First-principles data

1. CrB-type calcium monosilicide, -1% strain applied along the [100] axis: r2SCAN lowest optical phonon at the zone centre (negative if imaginary) 155.5 cm⁻¹, electron-phonon coupling constant λ 0.245, electrons' mean free path at 300 K 9.705 nm
2. ScIn3 [#225]: r2SCAN+SOC volume 24.2 Å³/atom [measured: ScIn3 (Pm-3m): volume = 22.18 Å³/atom (diffraction)]
3. MgSc2B6 [P6/mmm]: r2SCAN+SOC formation energy -0.67 eV/atom
4. NiPt [#12]: r2SCAN magnetic moment 0.58 μB/atom [measured: NiPt (disordered, Fm-3m): saturation moment per atom = 0.25 μB (disordered, vibrating sample magnetometer)]
5. LuAuSi [#186]: MACE-MPA-0 (machine-learned potential) lowest optical phonon at the zone centre (negative if imaginary) 66.97 cm⁻¹
6. L12 FePd3, +4.5% biaxial strain parallel to (110), zero out-of-plane strain: r2SCAN (remark: without LO-TO splitting) highest zone-center phonon 197 cm-1
7. hexagonal Sc3In [#194]: HSE06 calculated band gap 0.00 eV
8. GeClBr [Pnma], on the lattice of GeClI: r2SCAN+rVV10 calculated smallest direct gap 2.887 eV